Simulation summary

NdB₆ (Pm3̄m), (110)-oriented surface, d_slab = 8.7 Å
functional: GGA-PBEsol
DOS within ~0.2 eV of E_F: 0.927 states/eV per atom
near-E_F spin polarization: 70.08 %
largest atomic spin magnetic moment: 3.282 Bohr magnetons

L10 FeNi (P4/mmm), (110)-oriented surface, d_slab = 8.7 Å
functional: GGA-PBEsol
DOS within ~0.2 eV of E_F: 0.873 states/eV per atom
near-E_F spin polarization: -57.44 %
largest atomic spin magnetic moment: 2.900 Bohr magnetons

MnS₂ (Pa3̄), (001)-oriented surface, d_slab = 10.9 Å
functional: GGA-PBE
DOS within ~0.2 eV of E_F: 0.657 states/eV per atom
near-E_F spin polarization: -56.42 %
largest atomic spin magnetic moment: 2.752 Bohr magnetons

rock-salt MnO (Fm3̄m), (110)-oriented surface, d_slab = 4.7 Å
functional: GGA-PBE
remark: not the ground state
DOS within ~0.2 eV of E_F: 0.600 states/eV per atom
near-E_F spin polarization: 44.88 %
largest atomic spin magnetic moment: 4.298 Bohr magnetons

SnHfSe₂Te₂ (Pm), free-standing 2D crystal, 2L
functional: PBE+D3(BJ)
DOS within ~0.2 eV of E_F: 0.245 states/eV per atom

VTi₂N₃ (I4/mmm), (001)-oriented surface, d_slab = 18.8 Å
functional: DFT-LDA
DOS within ~0.2 eV of E_F: 0.538 states/eV per atom

hexagonal close-packed Ru, (0001)-oriented surface, d_slab = 8.5 Å
functional: GGA-PBEsol
DOS within ~0.2 eV of E_F: 1.200 states/eV per atom

RuTiGe, film with its surfaces parallel to the (001) planes, ~12 Å thick, indexed on the ordered crystal's axes, outermost Ti replaced by Si
functional: GGA-PBEsol
DOS within ~0.2 eV of E_F: 0.484 states/eV per atom

Ni3Fe (I4/mmm)
functional: DFT-LDA
DOS within ~0.2 eV of E_F: 0.981 states/eV per atom
mean Fermi velocity ⟨v_F⟩: 2.446 10⁵ m/s
near-E_F spin polarization: -64.62 %
largest atomic spin magnetic moment: 2.686 Bohr magnetons
experimental value: Ni3Fe (Pm-3m): ordered moment 2.97 μB (for Fe, neutron diffraction)

AlBNAs (Cm)
functional: r²SCAN
DOS within ~0.2 eV of E_F: 0.198 states/eV per atom
mean Fermi velocity ⟨v_F⟩: 9.433 10⁵ m/s

D022 NbPd3 (I4/mmm), (100) surface, 3.9 Å film
functional: r²SCAN
DOS within ~0.2 eV of E_F: 1.118 states/eV per atom

delafossite CoPdO₂ (R3̄m), (112̄0)-oriented surface, d_slab = 5.6 Å
functional: GGA-PBE
DOS within ~0.2 eV of E_F: 0.681 states/eV per atom

A15 W, (111)-oriented surface, d_slab = 6.9 Å
functional: r²SCAN
DOS within ~0.2 eV of E_F: 0.901 states/eV per atom

InAgAu₃ (P3m1), (112̄0)-oriented surface, d_slab = 9.2 Å
functional: GGA-PBE
remark: doubtful
DOS within ~0.2 eV of E_F: 0.370 states/eV per atom

Co2Cu3 (Immm), (001) surface, 12.6 Å film
functional: GGA-PBEsol
DOS within ~0.2 eV of E_F: 1.084 states/eV per atom
near-E_F spin polarization: -64.97 %
largest atomic spin magnetic moment: 1.745 Bohr magnetons

Cu₅Pt (C2/m), (100)-oriented surface, d_slab = 5.2 Å
functional: GGA-PBEsol
DOS within ~0.2 eV of E_F: 0.430 states/eV per atom